Calculated properties

V2O2(AsO4) (space group #19) was studied in r2SCAN+U, where its shear elastic modulus equals 71.6 GPa, its elastic modulus equals 180 GPa, its Poisson coefficient equals 0.26, its density ρ equals 4.55 g cm⁻³, its bulk modulus of elasticity equals 125 GPa and its universal anisotropy index (5G_V/GR + KV/KR − 6) equals 0.13.
Cs2Pb2USe6 (space group #12) was studied in r2SCAN+rVV10, where its hull distance equals 22 meV atom⁻¹, its cohesive energy (E_coh) equals 3.84 eV atom⁻¹, its density ρ equals 5.83 g cm⁻³ and its E_form (SOC) equals -1.091 eV atom⁻¹.
Y4PdPt5 (space group #12) was studied in DFT-r2SCAN, where its yttrium 4d density of states at the Fermi energy per eV per yttrium atom equals 0.58, its palladium 4d density of states at the Fermi energy per eV per palladium atom equals 0.28 and its platinum 5d density of states at the Fermi energy per eV per platinum atom equals 0.17.
PtScF6 (space group #2) was studied in DFT-r2SCAN, where its Bader partial charge averaged over Pt sites equals 1.74 e, its Bader partial charge averaged over Sc sites equals 2.26 e and its Bader partial charge averaged over F sites equals -0.67 e.
Within r2SCAN+rVV10, BaMgGeS4 (space group #11) is found to have an electron mass parallel to the b-axis of 0.59 m₀, an electron effective mass along [101] of 0.63 m₀ and an electron effective mass at 18° from [10−1] of 2.4 m₀.
Within r2SCAN+U+rVV10 shifted to the HSE06 gap, WCl5 (space group #12) is found to have a refractive index extrapolated to infinite wavelength of 2.22, an electronic part of the relative permittivity (εel) of 4.94, a refractive index at 589 nm of 2.32, a long-wavelength Δn of 0.127, a birefringence value (Δn) at λ = 589 nm of 0.192 and an energy at which direct absorption first reaches 1 per micrometre of 1.56 eV.
ScZrPd2 (space group #123) was studied in DFT-r2SCAN, where its reflectance at 450 nm equals 28 %, its reflectance at 550 nm equals 51 %, its reflectance at 633 nm equals 68 % and its reflectance at 650 nm equals 69 %.
Nb2V3Mo2 (space group #166) was studied in DFT-r2SCAN (remark: metallic, and in good metals electrons carry most of the heat), where its ratio of bulk to shear moduli (K/G) equals 3.26, its vl equals 5.66 km s⁻¹, its transverse speed of sound equals 2.64 km s⁻¹, its mean sound velocity vm equals 2.97 km s⁻¹, its Debye temperature equals 356 K and its minimum lattice thermal conductivity equals 0.98 W/mK.
Within r2SCAN+U+rVV10, GaV2Cl6 (space group #12) is found to have an effective mass of electrons of 4.90 m₀.
LiAg2PbF8 (space group P1) was studied in r2SCAN shifted to the HSE06 gap, where its computed optical absorption onset relative to Eg equals 0.01 eV, its energy at which direct absorption first reaches 10 per micrometre equals 1.30 eV, its α_direct at λ = 589 nm equals 0.94 per μm and its theoretical maximum power conversion efficiency of a 0.5 μm thick solar cell from direct absorption equals 30.9 %.
CaMgZn4 (space group F-43m) was studied in DFT-r2SCAN, where its compression modulus equals 61 GPa.
Within DFT-r2SCAN, ThCu4Si3 (space group #123) is found to have an interband part of Im ε(ω) at a photon energy of 3 eV of 15 and an interband part of Im ε(ω) at a photon energy of 5 eV of 8.5.
OsSi2 (space group #64) was studied in DFT-r2SCAN, where its ratio of bulk to shear moduli (K/G) equals 1.64, its vl equals 6.44 km s⁻¹, its transverse speed of sound equals 3.74 km s⁻¹, its mean sound velocity vm equals 4.15 km s⁻¹, its Debye temperature equals 511 K and its minimum lattice thermal conductivity equals 1.3 W/mK.
CaN2 (space group I4/mmm) was studied in DFT-r2SCAN, where its fractional change in magnetic moment per fractional change in volume equals 0.72 and its bulk modulus of elasticity equals 82.1 GPa. As measured, CaN2 (I4/mmm) has a bulk modulus of 89 GPa (298 K, synchrotron powder XRD in a diamond-anvil cell).
Within DFT-r2SCAN, Nb2Rh3In (space group #123) is found to have a niobium 4d density of states at the Fermi energy per eV per niobium atom of 1.18, a rhodium 4d density of states at the Fermi energy per eV per rhodium atom of 0.44, an indium 5s density of states at the Fermi energy per eV per indium atom of 0.032 and an indium 5p density of states at the Fermi energy per eV per indium atom of 0.16.
Within r2SCAN+rVV10, CeGaTe2 (space group #11) is found to have a number of 5d electrons per cerium atom in filled states of 2.0, a number of 4f electrons per cerium atom in filled states of 1.2, a DOS-weighted average of E − E_VBM over occupied Ce 4f states of -0.19 eV, a number of 4s electrons per gallium atom in filled states of 1.5, a DOS-weighted average of E − E_VBM over occupied Ga 4s states of -4.99 eV and a number of 4p electrons per gallium atom in filled states of 1.6.